Au5Sn (R32), Mn substituting for Au (next to 9 Au and 3 Sn), 1 in 20
functional: PBEsol
spin polarization near the Fermi level: -16.43 %
largest atomic spin magnetic moment: 4.095 Bohr magnetons

MnCo5Al4 (P4/mmm, no. 123), neutral vacancy on the cobalt sublattice (VCo) (site 1 of 3), 40-atom host supercell
functional: r2SCAN
remark: doubtful
spin polarization near the Fermi level: 22.36 %
total spin moment per cell: 20 Bohr magnetons

FeCu8(100) surface (I4/mmm, no. 139), 7.6 Å thick film
functional: optB88-vdW
remark: not the ground state; doubtful
spin polarization near the Fermi level: -45.85 %

Co3Ni2O8 (C2/m), neutral Ni vacancy, 26-atom cell
functional: PBEsol
remark: doubtful
spin polarization near the Fermi level: -17.15 %
total spin moment per cell: 7.318 Bohr magnetons

FeZn2(001) surface (Cmcm, no. 63), 6.3 Å thick film
functional: PBEsol
remark: doubtful
spin polarization near the Fermi level: -42.73 %

IrRhAl4, (010)-oriented slab, thickness t ≈ 7 Å (ordered-cell indices), Co substitution at the outermost Al sites
functional: LDA
remark: doubtful
spin polarization near the Fermi level: -60.35 %

VMo2S4 (P-1, no. 2), vanadium-site chromium (Cr_V), substitution level 1/4
functional: r2SCAN
spin polarization near the Fermi level: -1.22 %
total spin moment per cell: 1.117 Bohr magnetons
largest atomic spin magnetic moment: 3.027 Bohr magnetons

Mn4RhAu3Sb4 (P-43m, no. 215)
functional: PBEsol
remark: doubtful
spin polarization near the Fermi level: 22.01 %

Ti2Ni9Zn (P4/mmm, no. 123)
functional: r2SCAN
spin polarization near the Fermi level: -40.31 %
largest atomic spin magnetic moment: 0.498 Bohr magnetons

RuIr2Co(110) surface (P4/mmm, no. 123), 5.7 Å thick film
functional: optPBE-vdW
remark: doubtful
spin polarization near the Fermi level: -30.88 %

CePdIn4 (Cmcm, no. 63)
functional: HSE06
remark: doubtful: the average over energy may be far from the value at the Fermi level itself, and can even change the other way
spin polarization near the Fermi level: 2.29 %

HfMnIrRh (F-43m), (110) surface, 6.6 Å film
functional: HISS
remark: doubtful
spin polarization near the Fermi level: -49.72 %

IrCoPbO6 (P312), neutral Co interstitial, 27-atom cell
functional: r2SCAN
spin polarization near the Fermi level: -1.32 %
total spin moment per cell: 4.077 Bohr magnetons
largest atomic spin magnetic moment: 0.606 Bohr magnetons

calcite-type TiBO3, titanium-site zirconium (ZrTi), substitution level 1/8
functional: r2SCAN
remark: doubtful: the run may have ended in a false, metastable or unconverged electronic or spin state
spin polarization near the Fermi level: 96.28 %

DyS, (110)-oriented slab, around 8 angstroms thick, outermost dysprosium swapped out for yttrium
functional: PBEsol
spin polarization near the Fermi level: -80.02 %
largest atomic spin magnetic moment: 4.567 Bohr magnetons

LaCoC (P42/mmc, no. 131), neutral vacancy on the carbon sublattice (VC), 24-atom host supercell
functional: HSE06
spin polarization near the Fermi level: -7.13 %
total spin moment per cell: 11.42 Bohr magnetons
largest atomic spin magnetic moment: 1.808 Bohr magnetons

PtNi2Cu3(0001) surface (R-3m, no. 166), 12.5 Å thick film
functional: r2SCAN
remark: doubtful
spin polarization near the Fermi level: -56.90 %

RhCu2 (P-3m1), Fe substituting for Rh, 1 in 9
functional: r2SCAN
remark: doubtful
spin polarization near the Fermi level: 4.28 %
total spin moment per cell: 1.698 Bohr magnetons

NbW2SnS8 (P3m1, no. 156), tungsten-site chromium (CrW) (site 2 of 2), substitution level 1/6
functional: HSE06
spin polarization near the Fermi level: -58.46 %
largest atomic spin magnetic moment: 2.392 Bohr magnetons

Pt2Sn3 (P63/mmc), Fe substituting for Pt, 8.33% Fe
functional: HSE06
spin polarization near the Fermi level: -2.74 %
total spin moment per cell: 2.409 Bohr magnetons
largest atomic spin magnetic moment: 3.037 Bohr magnetons

CeCu2In (Fm-3m, no. 225)
functional: PBEsol
remark: doubtful
spin polarization near the Fermi level: 12.09 %
largest atomic spin magnetic moment: 0.120 Bohr magnetons
measured: ordered moment = 0.4 μB (single crystal, for Ce, neutron scattering)

Co2N(100) surface (Pnnm, no. 58), 4.2 Å thick film
functional: TASK
spin polarization near the Fermi level: -78.44 %
largest atomic spin magnetic moment: 2.008 Bohr magnetons

RbWCl6 (R-3m, no. 166), tungsten-site manganese (MnW), substitution level 1/4
functional: HSE06
spin polarization near the Fermi level: 99.69 %
total spin moment per cell: 5 Bohr magnetons
largest atomic spin magnetic moment: 3.261 Bohr magnetons

IrCo2 (P-6m2)
functional: HISS
remark: not the ground state; doubtful: the run may have ended in a false, metastable or unconverged electronic or spin state
spin polarization near the Fermi level: -39.00 %
largest atomic spin magnetic moment: 2.278 Bohr magnetons